First-principles data

Compound & Symmetry & Case & experimental value & Functional & Remark & Mean atomic volume [Å³/atom] \\
\hline
W2Ru3Ni & Cm & - & - & DFT-r2SCAN & - & 14.0 \\
Fe$_4$Co$_3$Ni & Pmmm & - & - & DFT (LDA) & - & 10.6 \\
Ba2MgAgAl4 & C2/m & -1.6% uniaxial strain along [010] & - & PET-OMat-S (machine-learned potential) & - & 28.5 \\
Li4HfS4 & I-42m & - & - & DFT (LDA) & - & 20.4 \\
Sr2Pd4As3Pb & P-4m2 & - & - & rVV10 & - & 22.2 \\
Y$_4$Au$_3$Sb & I4/mmm & - & - & DFT (LDA) & - & 22.6 \\
MnCo$_2$B$_4$ & Immm & - & - & DFT-HSE06 & doubtful & 7.7 \\
Ta$_3$MoO$_8$ & I4/mmm & - & - & DFT-r2SCAN & - & 10.2 \\
Cs$_2$TlCl$_5$ & I4mm & uniaxially strained by +0.75% along [110] & unstrained Cs2TlCl5 (Pnma): volume 32.49 Å³/atom (diffraction) & r2SCAN0 & - & 36.8 \\
Y2PdMn3Al4 & P-4m2 & - & - & DFT-r2SCAN & - & 19.0 \\
Fe$_3$CoN$_4$ & P$\bar{4}$3m & - & - & OFR2 & - & 9.3 \\
TiPt$_3$S$_8$ & C2/m & - & - & r2SCAN+rVV10 & - & 19.3 \\
Sn5STe4 & Imm2 & - & - & DFT-r2SCAN & - & 31.7 \\
Mg$_6$Ni$_2$Ag & P$\bar{3}$m1 & - & - & HSE12s & - & 17.4 \\
Sc$_7$Ni$_2$Te$_2$ & Imm2 & uniaxially strained by +3% along [100] & - & r2SCAN+rVV10 & - & 21.5 \\
TaPt$_3$ & Pmmn & - & volume 15.39 Å³/atom (diffraction) & DFT-HSE06 & - & 15.5 \\
CsMg$_3$ZnPAs$_2$ & Pmm2 & - & - & DFT-HSE06 & - & 25.4 \\
Zr$_6$Si$_2$BC & C2/m & - & - & DFT-r2SCAN & - & 17.7 \\
Ag$_6$Cu$_3$AlIn$_2$ & C2/m & - & - & PET-OMat-S (machine-learned potential) & - & 16.9 \\
LiLa$_2$CuO$_2$S$_2$ & P$\bar{4}$m2 & - & - & HSE12s & - & 17.1 \\
CoGe$_4$ & P3$_1$21 & - & - & BEEF-vdW & - & 16.9 \\
Ga$_2$Al$_5$P$_7$ & R3m & uniaxially strained by -2% along [11$\bar{2}$0] & - & DFT-PBEsol & - & 20.2 \\
C$_4$H$_5$BrN$_2$O & P$\bar{1}$ & 1 GPa & C4H5BrN2O (P-1) at ambient pressure: volume 11.53 Å³/atom (293 K, diffraction) & rVV10 & - & 10.2 \\
V6RhGa & Pm-3 & -0.75% biaxial strain in the (110) plane & - & DFT-PBEsol & - & 13.0 \\
NaLi$_3$Au$_4$Br$_8$ & R$\bar{3}$m & +2.4% (0001) biaxial strain & - & PET-MAD-S 1.6 (machine-learned potential) & - & 29.0 \\
La4Zn2In & R-3m & - & - & PET-MAD-S 1.6 (machine-learned potential) & - & 28.8 \\
KAg$_3$CdC$_6$N$_6$ & P312 & - & - & DFT-PBEsol & - & 19.5 \\
Ta5Cr2 & R-3m & -1.5% biaxial strain in the (0001) plane & - & PET-OMAD-S (machine-learned potential) & - & 15.6 \\
Ta$_4$TiFe & C2/m & - & - & DFT-r2SCAN & - & 16.6 \\
PdInSb$_4$ & P4/mmm & - & - & TM & - & 26.6 \\
dhcp Co & - & - & Co (Fm-3m): volume 11.13 Å³/atom (291 K, diffraction) & DFT-PBEsol & - & 10.4 \\
TiCu$_3$Al$_8$ & C222 & - & - & DFT-PBEsol & - & 15.6 \\